[r2SCAN+D3(BJ)] cinnabar-type mercury selenide: unit-cell edge length a = 4.317 Å, unit cell dimension c = 9.808 Å, density = 8.799 g/cm3, avg. NN distance rNN = 2.518 Å, distance from selenium to the closest atom in its first coordination shell = 2.518 Å, distance from Se to its farthest first-shell neighbor = 2.518 Å; vs measured: HgSe (tiemannite, F-43m): density = 8.24 g/cm³ (calculated from X-ray cell)
[HISS] AlGa3C2O2 (space group Fmm2): atomic volume = 11.7 Å³ per atom
[MACE-MPA-0 (machine-learned potential)] KAg2SbSe4 (space group I-42m, no. 121), under biaxial strain of +0.5% in the (100) plane (remark: without LO-TO splitting): top zone-centre optical mode = 211 cm^-1
[DFT (PBEsol)] LiAgSc2Te4 (space group I-4, no. 82): elastic Debye temperature θD = 115.2 K
[PET-OMat-S (machine-learned potential)] V2Zn5Pt (space group C222): softest optical mode frequency at q = 0 (negative if unstable) = 49.89 cm^-1
[DFT (LDA)] MoPt (space group P4/mmm, no. 123): atomic volume = 14.6 Å³ per atom
[r2SCAN+rVV10] RbScZnBr3Cl3 (space group P1, no. 1): formation enthalpy = -1.97 eV atom⁻¹
[DFT (r2SCAN)] TiCoAl (space group I4mm, no. 107), -1% strain applied along the [001] axis: atomic volume = 13.4 Å³ per atom
[vdW-DF-cx] Mg3IrAu2 (space group P4/mmm, no. 123): bulk modulus B = 113 GPa
[DFT (PBEsol)] PdCd2 (space group P-3m1, no. 164): atomic volume = 18.1 Å³ per atom
[hybrid DFT (HSE06)] Cu3Si2 (space group C2/m), on the lattice of Cu3Ga2: calculated band gap = 0.00 eV
[DFT (LDA)] CaAlYZn (space group P4mm, no. 99): calculated band gap = 0.00 eV
[DFT (PBEsol)] TiRh (space group Cmcm, no. 63): atomic volume = 14.4 Å³ per atom; vs measured: TiRh (P4/mmm): volume = 14.95 Å³/atom (diffraction)
[DFT (r2SCAN)] SrBe2P2 (space group I4/mmm, no. 139): electron effective mass m* = 0.60 m₀
[DFT (PBEsol)] SrCuZn2Sn (space group Imm2, no. 44): formation enthalpy = -0.27 eV atom⁻¹
[hybrid DFT (HSE06)] Hf2TiGeO8 (space group Cmm2, no. 35): calculated band gap = 3.81 eV
[hybrid DFT (HSE06)] ZnH4O2BrCl (space group Cm, no. 8): calculated minimum direct band gap = 4.771 eV
[rSCAN] NbCoPb (space group F-43m, no. 216): electron effective mass m* = 1.33 m₀
[DFT (PBEsol)] BaSrHgAs2 (space group Cmc21): formation enthalpy = -0.95 eV atom⁻¹
[hybrid DFT (HSE06)] Li2HgSiS3Se (space group Cm): atomic volume = 21.4 Å³ per atom
[DFT (r2SCAN)] WAlO4 (space group Cmmm, no. 65), under biaxial strain of +2.4% in the (010) plane: unit-cell edge length a = 6.485 Å, b = 6.548 Å, unit cell dimension c = 2.895 Å, density = 7.425 g/cm3, avg. NN distance rNN = 1.903 Å, distance from aluminum to the closest atom in its first coordination shell = 1.875 Å; vs measured: unstrained WAlO4 (C2/m): density = 7.69 g/cm³ (single crystal)
[hybrid DFT (HSE06)] B2 iron monosilicide, under biaxial strain of -2% in the (110) plane (remark: without LO-TO splitting): top zone-centre optical mode = 394 cm^-1; vs measured: unstrained FeSi (cubic B20, P213): highest zone-centre phonon = 454 cm⁻¹ (single crystal, 4 K, far-infrared reflectivity)
[SevenNet-l3i5 (machine-learned potential)] Ta3Nb2Ag (space group P4/mmm, no. 123) (remark: doubtful: it relaxed to a cell whose proportions differ from the given one's by over 8%): atomic volume = 18.3 Å³ per atom
[HSE06+D3(BJ)] LiSeO3F (space group C2/m, no. 12), lattice fixed to that of LiSO3F: calculated band gap = 6.13 eV
[DFT (r2SCAN)] Zr6CdAg (space group Pm-3, no. 200): electron-phonon coupling constant λ = 0.617, electronic mean free path ℓ at 300 K = 2.972 nm
[PET-MAD-S 1.6 (machine-learned potential)] TiVTa6 (space group P4/mmm): arithmetic mean of the Voigt and Reuss shear moduli = 40.31 GPa, VRH-averaged elastic modulus E = 110.2 GPa, elastic tensor component C11 = 197.6 GPa, elastic tensor component C12 = 99.44 GPa, elastic tensor component C13 = 120.3 GPa, elastic tensor component C33 = 171.2 GPa
[r2SCAN+D4] BaSrSbF (space group P4/nmm, no. 129): electron effective mass m* = 1.10 m₀
[DFT (PBEsol)] Lu3InGaN5 (space group Imm2, no. 44): electron effective mass m* = 0.56 m₀
[DFT (r2SCAN)] CoNi3 (space group R-3m, no. 166), under biaxial strain of +0.8% in the (0001) plane (remark: without LO-TO splitting): top zone-centre optical mode = 301 cm^-1
[DFT (PBEsol)] La2GaTe (space group Cmcm, no. 63): bulk modulus B = 56 GPa
[TM] BeZn3Te4 (space group P-43m, no. 215), under biaxial strain of -1.5% in the (001) plane: strain energy = 3.215 meV atom⁻¹, half-trace of the in-plane stress tensor (compression negative) = -1.205 GPa
[hybrid DFT (HSE06)] Y2HfTiN2O4 (space group C2, no. 5): hole effective mass (harmonic mean over directions) = 1.096 m₀